Simulation summary

Within HSE06 hybrid DFT, LuMoO₄Br (P1̄, no. 2) is found to have a density of 5.667 g/cm³, a mean distance to the nearest neighbour of 1.977 Å, a lattice constant a of 5.961 Å, a lattice constant b of 6.569 Å, a lattice constant c of 6.943 Å and a mean distance from the Br site to its 2 nearest neighbours of 2.861 Å.

YFe₂GeSi (I4mm, no. 107) (+0.75% biaxial strain in the (001) plane) was studied in DFT (PBEsol), where its lattice constant a equals 3.967 Å, its lattice constant c equals 9.564 Å, its density equals 6.649 g/cm³, its mean distance to the nearest neighbour equals 2.417 Å, its shortest distance from Si to its first shell of neighbours equals 2.235 Å and its longest distance from Si to its first shell of neighbours equals 2.235 Å.

SnB2TiSe6 (R-3) was studied in WC, where its calculated band gap equals 0.16 eV.

Within r2SCAN meta-GGA, Rh (rhodium) (P6₃/mmc, no. 194) (remark: doubtful) is found to have a density of states within about 0.2 eV of the Fermi level of 1.431 states/eV per atom.

Li₂HfZn₃ (P4/mmm, no. 123) was studied in r2SCAN+SOC, where its volume equals 15.4 Å³ per atom.

Within HSE06 hybrid DFT, rock-salt InN (Fm-3m) (+4.5% shear strain between [110] and [001]) is found to have a calculated band gap of 0.91 eV. In the lab, unstrained InN (phase not stated) shows a band gap of 0.7 eV (approximate, revised value).

Within r2SCAN meta-GGA, TiNbCo₄Al₂ (Pmm2, no. 25) is found to have an electron-phonon coupling constant λ of 0.393 and an electrons' mean free path at 300 K of 2.329 nm.

Li₇TaO₆ (R3, no. 146) (-2.4% biaxial strain in the (0001) plane) was studied in DFT-LDA, where its calculated smallest direct gap equals 4.698 eV.

Within DFT-LDA, SrMg₇O₈ (P3m1, no. 156) is found to have a mean electron mass of 0.34 electron masses.

SrPt₂Cd₃ (P6/mmm, no. 191) was studied in r2SCAN meta-GGA, where its density of states within about 0.2 eV of the Fermi level equals 0.370 states/eV per atom, its Drude plasma energy (mean over directions) equals 6.254 eV, its Drude plasma energy (in the basal plane) equals 5.176 eV, its Drude plasma energy (along c) equals 7.984 eV, its resistivity times mean free path, ρλ (mean over directions) equals 12.19 10⁻¹⁶ Ω m² and its resistivity times mean free path, ρλ (in the basal plane) equals 16.14 10⁻¹⁶ Ω m².

ZrVS₄ (Cm, no. 8) (on the lattice of ZrMoS4) was studied in PBEsol+DMFT, where its largest lasting moment of a d shell in the paramagnet equals 0.794 μB, its largest instantaneous moment of a d shell equals 1.870 μB and its mass enhancement of the quasiparticles equals 1.741.

Within r2SCAN meta-GGA, ScNi₄Au (F4̄3m, no. 216) (+3.6% uniaxial strain along [111], other dimensions held) is found to have a lowest optical phonon at the zone centre (negative if imaginary) of 99.21 cm⁻¹.

hexagonal sodium phosphide (P6₃/mmc, no. 194) was studied in PET-OMAD-S (machine-learned potential), where its volume equals 23.2 Å³ per atom. Experiment gives it a volume of 23.32 Å³/atom (165 K, diffraction).

Within MS-B86bl, BaAg₂SiSe₄ (I4̄2m, no. 121) (+1.5% biaxial strain in the (001) plane) is found to have a volume of 27.2 Å³ per atom.

Within PET-OMat-S (machine-learned potential), Ba₂SeSI₂ (C2, no. 5) is found to have a volume of 40.0 Å³ per atom.

ZrTiW (Imma, no. 74) was studied in DFT-LDA (remark: doubtful: it includes the strain energy of another functional's geometry), where its energy of formation equals -0.02 eV per atom.

Within DFT (PBEsol), ordered Al₁.₅Ga₀.₅CO (Fmm2, no. 42) (-0.8% uniaxial strain along [010]) (remark: doubtful) is found to have a static permittivity of 12.6.

Ir2In3 (P-3m1) was studied in optB88-vdW, where its density of states within about 0.2 eV of the Fermi level equals 0.622 states/eV per atom.

PtPdSi (F4̄3m, no. 216) was studied in MACE-MPA-0 (machine-learned potential), where its shear modulus (Hill average) equals 48.81 GPa, its Young's modulus (Hill average) equals 133.3 GPa, its elastic constant C11 equals 234.2 GPa, its elastic constant C12 equals 130.7 GPa, its elastic constant C44 equals 46.96 GPa and its Poisson's ratio (Hill average) equals 0.365.

Within PET-OMat-S (machine-learned potential), BeHg₃S₄ (P4̄3m, no. 215) is found to have an energy of formation of -0.32 eV per atom.

RuRhP (F-43m) was studied in SOGGA, where its elastic constant C44 equals 45.71 GPa, its Poisson's ratio (Hill average) equals 0.362, its longitudinal speed of sound in a polycrystal equals 6.329 km/s, its transverse speed of sound in a polycrystal equals 2.944 km/s and its elastic Debye temperature equals 413.2 K.

Within r2SCAN+D3(BJ), Ti₃S₂Se₄ (P3m1, no. 156) is found to have a lowest optical phonon at the zone centre (negative if imaginary) of 26.39 cm⁻¹.

Li3NbO4 (I4/mmm) (-0.75% biaxial strain in the (110) plane) was studied in r2SCAN+D3(BJ)-ATM, where its calculated band gap equals 1.61 eV.

ordered Mg₀.₂₅Hg₀.₅Zn₀.₂₅Te (P3m1, no. 156) was studied in HSE06 hybrid DFT, where its volume equals 33.4 Å³ per atom.

MgScCo₄ (F4̄3m, no. 216) was studied in DFT (PBEsol), where its bulk modulus equals 143 GPa.

BaSr4N2Te2 (C2/m) was studied in PBEsol0, where its elastic Debye temperature equals 204.6 K.

TaVNi₆ (Cmmm, no. 65) was studied in SCAN+rVV10, where its density of states within about 0.4 eV of the Fermi level equals 0.594 states/eV per atom.

Within DFT (PBEsol), delafossite ScCuO₂ (R3̄m, no. 166) (-2.4% uniaxial strain along [0001]) is found to have a volume of 12.5 Å³ per atom. When unstrained ScCuO2 (R-3m) is measured, the volume is 12.75 Å³/atom (diffraction).

ZrN (zirconium nitride) (P6̄2m, no. 189) was studied in r2SCAN meta-GGA (remark: without LO-TO splitting), where its top optical phonon equals 685 cm⁻¹.

Zr2Ir3Al2 (R-3m) (on the lattice of Zr2Ir3In2) was studied in r2SCAN meta-GGA, where its mean distance to the nearest neighbour equals 2.686 Å and its mean distance from the Al site to its 11 nearest neighbours equals 2.985 Å.

Within HSE06 hybrid DFT, IrPt₂Fe (Pmmm, no. 47) (remark: not the ground state) is found to have a calculated band gap of 0.00 eV.

Within r2SCAN meta-GGA, WSn (P6/mmm, no. 191) (on the lattice of VSn) is found to have a density of states within about 0.2 eV of the Fermi level of 0.469 states/eV per atom, a Drude plasma energy (mean over directions) of 5.248 eV, a Drude plasma energy (in the basal plane) of 4.504 eV, a Drude plasma energy (along c) of 6.486 eV, a resistivity times mean free path, ρλ (mean over directions) of 12.02 10⁻¹⁶ Ω m² and a resistivity times mean free path, ρλ (in the basal plane) of 15.60 10⁻¹⁶ Ω m².